Computed values

MnCoNi<sub>6</sub> (P4/mmm)
functional: WC
net magnetic moment μ: 1.1 μB/atom

CsTiICl<sub>2</sub> (P4/mmm)
functional: LDA (VWN)
net magnetic moment μ: 0.4 μB/atom

FePt<sub>2</sub>Ni (P4/mmm), under +2.25% shear between [100] and [001]
functional: TPSS
net magnetic moment μ: 1.2 μB/atom

CaYMn<sub>2</sub>O<sub>6</sub> (Pmn2<sub>1</sub>)
functional: PBE+U
net magnetic moment μ: 0.7 μB/atom

CsGdCdTe<sub>3</sub> (Cmcm)
functional: PBE+U
net magnetic moment μ: 0.0 μB/atom

TiNiCoAl (P4mm)
functional: rSCAN
net magnetic moment μ: 0.3 μB/atom

PbRuO<sub>3</sub> (Pm-3m)
functional: DFT (LDA)
remark: doubtful
net magnetic moment μ: 0.2 μB/atom

Ti<sub>2</sub>CoCu (P4/mmm), (100)-plane biaxial strain: +2%, cell clamped out of plane
functional: DFT-PBE
net magnetic moment μ: 0.1 μB/atom

AuTlMn3O8 (Cm)
functional: DFT (r2SCAN)
net magnetic moment μ: 0.7 μB/atom

Sr<sub>3</sub>Ru<sub>2</sub>NiO<sub>9</sub> (Cmcm)
functional: PBE+U
net magnetic moment μ: 0.4 μB/atom

Fe<sub>2</sub>SbPSe<sub>6</sub>, two-dimensional (2D) nanosheet, biaxially strained in plane by +6%
functional: revPBE
net magnetic moment μ: 0.2 μB/atom

copper(II) pyrovanadate (C2/m), under +3.38% shear between [100] and [010]
functional: PBE+U
net magnetic moment μ: 0.0 μB/atom

Sb2RuAlO6 (C2/m), at 3 GPa
functional: DFT-PBEsol
net magnetic moment μ: 0.1 μB/atom

Fe<sub>5</sub>Co<sub>4</sub>Ni (P4/mmm), +1% equibiaxial strain in (001)
functional: RPBE
net magnetic moment μ: 2.2 μB/atom
expt.: unstrained Fe5Co4Ni (alloy, Im-3m): saturation moment per atom = 2.126 μB (300 K, VSM saturation at room temperature)

spinel magnesium thiochromite, cell parameters taken from CdCr<sub>2</sub>S<sub>4</sub>
functional: LAK
net magnetic moment μ: 0.9 μB/atom

L12 MnNi<sub>3</sub>
functional: DFT (LDA)
net magnetic moment μ: 1.0 μB/atom
expt.: saturation moment per atom = 1.02 μB (Cu3Au type (L1_2))